DFT results

formula	symmetry	system	functional	result	measured
Gd4Pt3Sb2	Amm2	-	PBE	largest local moment 6.95 μB; net magnetization 0.75 T; unsigned degree of spin polarisation at EF 8 %; magnetic energy difference ΔE = E_other − EFM (lowest-energy other order) -131 meV per magnetic atom	-
Co3Ni	P63/mmc, No. 194	transition: Curie	PBE linear response, mean field	TC^MFA (linear response) 1993 K	-
Ac2FeMnO6	P-1, No. 2	-	HSE06	calculated direct band gap 2.79 eV; ρ_calc 8.72 g cm⁻³	-
F4N2S4	C2/m, No. 12	-	r2SCAN+D4	mean atomic volume 20.0 A^3/atom	-
K2PdBr4 (potassium tetrabromopalladate(II))	P4/mmm, No. 123	-	optB86b-vdW	mean atomic volume 32.8 A^3/atom	volume 33.79 Å³/atom (diffraction)
HMnN	P4/nmm, No. 129	-	r2SCAN+rVV10	calculated direct band gap 1.12 eV	-
AlAsO3 (aluminum arsenite)	Pnma, No. 62	-	HSE06	calculated band-gap energy 4.86 eV	-
Sr3La2Pb3	P63/mcm	-	r2SCAN	ρ_calc 6.33 g cm⁻³; energy relative to competing phases 43 meV/atom; cohesive energy Ec 3.44 eV/atom; total density of states (TDOS) at EF 0.17 per eV per atom	-
K2NiF4-type CoO4Sr2	-	-	r2SCAN	largest local moment 1.91 μB; net magnetization 0.27 T; unsigned degree of spin polarisation at EF 33 %	-
MoNaO4Rb	P3, No. 143	-	r2SCAN	mean atomic volume 17.3 A^3/atom	-
CaLa2S4 (calcium lanthanum sulfide)	I-42d, No. 122	-	r2SCAN	net magnetic moment μ 0.00 Bohr magnetons per atom	-
F6GePb	R-3, No. 148	-	r2SCAN	mean atomic volume 12.6 A^3/atom	-
Li3BO3 (lithium orthoborate)	P63, No. 173	-	a learned potential, on a structure that the potential relaxed and DFT didn't	volume after relaxation with a machine-learning interatomic potential instead of DFT 8.99 A^3/atom; MLIP formation energy (MLIP-relaxed structure, no DFT relaxation) -2.484 eV/atom; MLP-predicted formation energy with respect to competing phases for a structure relaxed by the MLP only, without DFT 55 meV/atom	Li3BO3 (P21/c): volume 8.74 Å³/atom (diffraction)
MgGeP2 (magnesium germanium phosphide)	I-42d, No. 122	-	r2SCANh	formation enthalpy -0.41 eV/atom	-
ZrNi2Zn3	P6/mmm	-	r2SCAN	ρ_calc 7.89 g cm⁻³; cohesive energy Ec 3.52 eV/atom; total density of states (TDOS) at EF 0.89 per eV per atom	-
vacancy-ordered double perovskite Rb2TeCl6	Fm-3m	-	PBE	net magnetic moment μ 0.00 Bohr magnetons per atom	-
Cl4CsMn	P4/mmm, No. 123	-	r2SCAN+U	net magnetic moment μ 0.67 Bohr magnetons per atom	-
Mg3AsN	Imma	-	r2SCAN	formation enthalpy -0.89 eV/atom	-
delta-aluminum oxyhydroxide	Pmn21, No. 31	-	r2SCAN+D4	mean atomic volume 7.0 A^3/atom	volume 7.05 Å³/atom (diffraction)
CsORb	P21/m, No. 11	-	r2SCAN+rVV10	formation enthalpy -1.14 eV/atom	-
Co7Hf2	Fmmm, No. 69	double counting: fixed, kelvin: 600	PBEsol+DMFT at 600 K with a fixed double counting, paramagnetic	DMFT spectral gap in the paramagnetic state 0.0 eV; DMFT mass enhancement 2.0; DMFT electronic specific heat coefficient per formula unit 90.5 mJ/(mol K²); largest long-time local moment (z component, paramagnetic DMFT) 0.7 μB; largest single-axis instantaneous local moment from dynamical mean-field theory 1.55 μB	-
zincblende gallium antimonide	F-43m, No. 216	-	r2SCAN	net magnetic moment μ 0.00 Bohr magnetons per atom	-
Br2HoO2Sc	Amm2, No. 38	-	r2SCAN+rVV10	ρ_calc 5.61 g cm⁻³	-
BIrLi	P63/mmc, No. 194	-	r2SCAN	elastic shear modulus 29 GPa; elastic modulus (E) 80 GPa	-
F9Nb2	C2, No. 5	-	r2SCAN	largest local moment 0.41 μB; net magnetization 0.00 T; magnetic energy difference ΔE = E_other − EFM (lowest-energy other order) -3 meV per magnetic atom	-
MnRh2V	Fm-3m, No. 225	transition: Curie	PBE force theorem	Curie–Weiss temperature from the magnetic force theorem 390 K; magnon bandwidth W (force theorem) 142 meV; magnon stiffness calculated with the force theorem 255 meV Å²	-
Mg(IO3)(IO4)	Pmn21	-	r2SCAN	formation enthalpy -0.72 eV/atom	-
LiMn2Zn2P3	Imm2	-	r2SCAN+rVV10	largest local moment 3.72 μB; net magnetization 0.00 T; magnetic energy difference ΔE = E_other − EFM (lowest-energy other order) -513 meV per magnetic atom	-
wurtzite cobalt(II) oxide	P63mc, No. 186	-	r2SCAN+U	ρ_calc 5.21 g cm⁻³; energy relative to competing phases -72 meV/atom	CoO (cubic, Fm-3m): density 6.43 g/cm³
F2I2NaY	Pmma, No. 51	-	HSE06+D3	calculated direct band gap 4.06 eV; ρ_calc 5.03 g cm⁻³; energy relative to competing phases 53 meV/atom	-
Al2BaTe4	P4/nbm, No. 125	-	diffusion Monte Carlo on cohesion (with LDA's fixed nodes, against r2SCAN)	DMC correction to the cohesive energy 0.08 eV/atom	-
CuAsSe2	Cm	-	r2SCAN+rVV10	ρ_calc 5.69 g cm⁻³; cohesive energy Ec 3.25 eV/atom; total density of states (TDOS) at EF 0.045 per eV per atom	-